Simulation summary

Calculations on monoclinic Ba1 Ga2 Ge2 O8 in C2/c with r²SCAN+rVV10 yield a volume of 15.6 Å³ per atom. In the lab, it shows a volume of 15.65 Å³/atom (diffraction).
With r2SCAN meta-GGA, we obtain for hexagonal As1 B1 Sn1 Zr6 in P-6 a shear modulus of 82 GPa and a Young's modulus of 203 GPa.
Calculations on rhombohedral magnesium cadmium fluoride (Mg2CdF6) in R-3 with r²SCAN+rVV10, under hydrostatic pressure yield a bulk modulus under hydrostatic pressure of 28 GPa.
With r²SCAN+U+rVV10, we obtain for tetragonal chromium zirconium fluoride (CrZrF6) in I4/mmm a formation energy of -3.48 eV per atom.
With r2SCAN meta-GGA, we obtain for tetragonal potassium iridium arsenide (KIr4As3) in P4/mmm a magnetic moment of 0.00 μB per atom.
Calculations on Pr2Fe2O3S2 in I4/mmm with r2SCAN meta-GGA (remark: 4f levels left out) yield a computed band gap of 0.63 eV.
Calculations on orthorhombic As2 H1 Si2 in Pbam with r2SCAN meta-GGA yield a formation energy of -0.04 eV per atom.
With DFT (PBE), we obtain for MnScO3 in P21/c a density of 4.56 g/cm³, an energy above competing phases of 65 meV/atom and a cohesive energy of 6.03 eV/atom. When MnScO3 (P63cm) is measured, the density is 4350 kg/m³.